At the DFT (r2SCAN) level, Sc2Ti3N4 (space group Immm) shows a formation energy of -1.8 eV per atom. According to r2SCAN+rVV10, gamma-selenium(IV) oxide (space group No. 26) has a formation energy of -0.7 eV per atom. Experiment gives SeO2 (P42/mbc) a formation enthalpy of -229 kJ/mol (298 K). According to r2SCAN+rVV10, monoclinic bismuth antimonide (Bi13Sb2) (space group No. 12) has a formation energy of 0.0 eV per atom. According to DFT (r2SCAN), cubic dysprosium copper antimonide (Dy3Cu3Sb4) (space group No. 220) has a formation energy of -0.8 eV per atom. According to r2SCAN+rVV10, rhombohedral VCu3TeS3 (space group No. 160) has a formation energy of -0.6 eV per atom. At the DFT (r2SCAN) level, In8Pb2Sn (space group C2/m) shows a formation energy of 0.0 eV per atom. At the DFT (r2SCAN) level, ZrTi2 (space group P6/mmm) shows a formation energy of 0.0 eV per atom. At the DFT (r2SCAN) level, Bi13O20 (space group I23) shows a formation energy of -1.2 eV per atom. At the DFT (r2SCAN) level, rhombohedral Ru4Ge3Si (space group No. 146) shows a formation energy of -0.4 eV per atom. At the DFT (r2SCAN) level, CsAgAuTaTe4 (space group Ama2) shows a formation energy of -0.6 eV per atom. According to optB86b-vdW, monoclinic PoSe3 (space group No. 10) has a formation energy of 0.0 eV per atom. At the r2SCAN+U level, orthorhombic manganese palladium oxide (MnPdO4) (space group No. 43) shows a formation energy of -1.2 eV per atom. At the DFT (r2SCAN) level, tetragonal mercury tantalum oxide (HgTaO3) (space group No. 116) shows a formation energy of -2.3 eV per atom. According to r2SCAN+D4, orthorhombic La2HPO2 (space group No. 63) has a formation energy of -2.5 eV per atom. At the r2SCAN+rVV10 level, monoclinic rubidium thallium gallium telluride (RbTlGa2Te3) (space group No. 12) shows a formation energy of -0.6 eV per atom. According to r2SCANh, rhombohedral Hf4Rb4Ge3O16 (space group No. 160) has a formation energy of -2.7 eV per atom. According to r2SCAN+U, tetragonal yttrium oxide fluoride (space group No. 129) has a formation energy of -4.2 eV per atom. When YOF (R-3m) is measured, the formation enthalpy is -1235 kJ/mol (powder, 298 K, oxide melt drop solution calorimetry). At the DFT (r2SCAN) level, rhombohedral scandium hafnium carbide (ScHf3C4) (space group No. 166) shows a formation energy of -0.9 eV per atom. According to optB86b-vdW, rhombohedral magnesium bismuth antimonide (Mg3Bi2Sb2) (space group No. 166) has a formation energy of -0.1 eV per atom. At the DFT (r2SCAN) level, hexagonal barium aluminum oxide (Ba4Al8O15) (space group No. 182) shows a formation energy of -3.2 eV per atom. According to r2SCAN+rVV10, tetragonal zinc beryllium selenide (ZnBe2Se3) (space group No. 119) has a formation energy of -0.9 eV per atom. According to DFT (r2SCAN), rhombohedral zinc scandium oxide (Zn2Sc2O5) (space group No. 160) has a formation energy of -2.8 eV per atom. At the HSE06+D3 level, rhombohedral Mg3AsP (space group No. 148) shows a formation energy of -0.7 eV per atom. According to hybrid DFT (HSE06), rhombohedral thulium bismuth oxide (TmBiO3) (space group No. 148) has a formation energy of -2.4 eV per atom.